First-principles data

Formula	Space group	System	experiment	Method	Remark	Result
Pd4Se	P-421c	+2.4% uniaxial strain along [001]	-	PBEsol	-	near-Fermi-level density of states (DOS, window half-width ≈ 0.2 eV) 0.455 states/eV per atom; strain energy 2.191 meV atom⁻¹; σ (uniaxial, tension positive) 1.788 GPa
In4AlPAs4	Imm2	-	-	AM05	-	theoretical direct band gap 0.152 eV
BaLa₂Se₃	P3̄m1	under +2.4% shear between [112̄0] and [0001]	-	PBEsol	-	near-Fermi-level density of states (DOS, window half-width ≈ 0.2 eV) 0.467 states/eV per atom; strain energy 2.687 meV atom⁻¹; σ_shear 1.228 GPa
IGZO (InGaZnO₄)	R3m	at 2.5 GPa	InGaZnO4 (phase not stated) at ambient pressure: band gap = 3.4 eV	HSE06	-	theoretical band gap Eg 3.08 eV
M-YTaO4	C2/c	-	-	HSE06+BSE	-	binding energy E_bind of the lowest momentum-direct exciton 0.867 eV; lowest bright exciton energy 5.319 eV; n_BSE(589 nm) 2.159
Al₅C₃N	P6₃mc	uniaxial strain ε = +0.5% along [112̄0]	unstrained Al5C3N (P63mc): volume = 11.22 Å³/atom (diffraction)	LDA	-	average volume per atom 11.1 Å³ per atom
Ga₃As₂Sb	P3m1	-	-	PET-OMAD-S (machine-learned potential)	without LO-TO splitting	highest-frequency Γ mode without LO–TO splitting 251 cm⁻¹
ZnHfO₃	R3̄	-	-	PBE0	-	theoretical direct band gap 6.730 eV
indium sulfide (In₂S₃)	C2/m	-	In2S3 (I41/amd): formation enthalpy = -356 kJ/mol	LDA	-	ΔHf -0.66 eV/atom
CaSnAs2	I-42d	-	-	vdW-DF-cx	doubtful: it relaxed to a cell whose proportions differ from the given one's by over 8%	orientationally averaged effective hole mass (harmonic average) 0.185 m0
Be₃ZnTe₄	P4̄3m	-	-	HSE06	-	theoretical band gap Eg 2.64 eV
Na₃LuBr₆	R3	-	-	SevenNet-l3i5 (machine-learned potential)	-	ΔHf -1.78 eV/atom